Calculated properties

Q: What does rVV10 give for cubic TaC (under biaxial strain of -3.6% in the (111) plane)?
A: The cell volume per atom is 10.9 Å^3/atom.
Measurements on unstrained TaC (Fm-3m) find a volume of 11.04 Å³/atom (diffraction).

Task: estimate the r2SCAN result for Co$_{4}$Cu$_{3}$ (No. 166).
Answer: near-Fermi-level density of states (DOS, window half-width ≈ 0.2 eV) 0.518 states/eV per atom, spin polarisation in the vicinity of the Fermi level -47.68 % and largest single-site spin moment (m$_{max}$) 1.872 Bohr magnetons

Task: estimate the PBEsol result for LiHfNO (No. 59).
Answer: lowest optical phonon frequency at Γ (imaginary shown as negative) 103.2 cm^-1

Task: estimate the r2SCAN result for YPd$_{2}$Al (No. 194) (under biaxial strain of +2% in the (0001) plane).
Answer: lattice strain Δd/d$_{0}$ of the (0001) planes -1.931 %

Task: estimate the SevenNet-l3i5 (machine-learned potential) result for CrMnRh$_{4}$Al$_{2}$ (No. 123).
Answer: lowest optical phonon frequency at Γ (imaginary shown as negative) 105.5 cm^-1

Task: estimate the PBEsol result for Cs2TcFCl5 (I4mm).
Answer: bulk modulus K 11 GPa

Q: What does MACE-MPA-0 (machine-learned potential) give for HfGeO$_{4}$ (No. 8)?
A: The cell volume per atom is 13.1 Å^3/atom.
Experiment gives HfGeO4 (I41/a) a volume of 10.34 Å³/atom (diffraction).

Task: estimate the r2SCAN result for CoPtAl$_{6}$ (No. 160) (cell parameters taken from CoNiAl$_{6}$).
Answer: magnetization M 0.17 Bohr magnetons per atom

Q: What does PBEsol give for Ti3Nb2Ru3 (Cmmm) (+3% shear strain between [010] and [100])?
A: The near-Fermi-level density of states (DOS, window half-width ≈ 0.2 eV) is 0.699 states/eV per atom, the E$_{strained}$ − E$_{unstrained}$ is 3.073 meV per atom and the τ is 2.169 GPa.

Task: estimate the r2SCAN result for Hf$_{3}$V$_{3}$GeSi$_{2}$ (No. 189).
Answer: cell volume per atom 16.4 Å^3/atom

Q: What does optPBE-vdW give for SbAs$_{3}$Te$_{6}$ (No. 11)?
A: The directional harmonic mean hole mass ⟨1/m$_{h}$*⟩⁻¹ is 0.344 m0.

Q: What does rev-vdW-DF2 give for Mg4Nb4FeRu3Ni4 (P-43m) (remark: doubtful: it includes the strain energy of another functional's geometry)?
A: The enthalpy of formation is -0.13 eV/atom.

Task: estimate the r2SCAN result for MnReIr8 (P4/m) (spins 120° spiral).
Answer: magnetization M 0.00 Bohr magnetons per atom

Task: estimate the HSE06 result for Mg$_{2}$ZnHgSe$_{4}$ (No. 8) (uniaxially strained by -1% along [100]).
Answer: longest Se–neighbour distance in the first coordination sphere 2.665 angstrom and mean lateral strain ε$_{lat}$ 0.301 %

Task: estimate the HSE06 result for Ba$_{3}$Al$_{2}$In$_{4}$ (No. 12) (under 6 GPa).
Answer: near-Fermi-level density of states (DOS, window half-width ≈ 0.2 eV) 0.348 states/eV per atom

Task: estimate the PBEsol result for ScCuGa2 (Cmcm).
Answer: Debye temperature from elastic constants 400.5 K